Simulation summary

| Crystal | Space group | experimental value | Theory | Remark | Result |
|---|---|---|---|---|---|
| triclinic B2Cr2O5 | P-1 | - | r2SCAN+U+rVV10 | - | calculated least direct gap 2.15 eV |
| monoclinic Na3O6Sr2Ta | C2/m | - | HSE06 hybrid DFT | - | calculated least direct gap 5.26 eV; calculated band gap with spin-orbit coupling 5.25 eV; density 5.03 g/cm³; energy above competing phases 14 meV/atom |
| rhombohedral F6SiSr | R-3 | - | r2SCAN0 | - | calculated least direct gap 11.46 eV; density 3.48 g/cm³; energy above competing phases 29 meV/atom |
| BSO4F | Cc | - | HSE06 hybrid DFT | - | calculated least direct gap 8.94 eV |
| Rb2CdO2 | Ibam | - | HSE06 hybrid DFT | - | calculated least direct gap 2.67 eV |
| orthorhombic Ag2BaGeSe4 | I222 | band gap = 1.57 eV (298 K, diffuse reflectance) | HSE06 hybrid DFT | - | calculated least direct gap 1.01 eV |
| CaAl2Te4 | I422 | - | HSE06 hybrid DFT | - | calculated least direct gap 2.17 eV |
| monoclinic BeF3K | P21 | - | HSE06 hybrid DFT | - | calculated least direct gap 9.75 eV |
| monoclinic CKN | P21/m | - | r2SCAN meta-GGA | - | calculated least direct gap 5.77 eV |
| RbAuCl4 | I4/mcm | - | HSE06 hybrid DFT | - | calculated least direct gap 2.92 eV |
| double perovskite Ca2MgO6W | - | - | HSE06 hybrid DFT | - | calculated least direct gap 5.05 eV; density 5.52 g/cm³; energy above competing phases -7 meV/atom |
| tetragonal DyRbSe4 | P4/nbm | - | HSE06 hybrid DFT | 4f levels left out | calculated least direct gap 2.07 eV |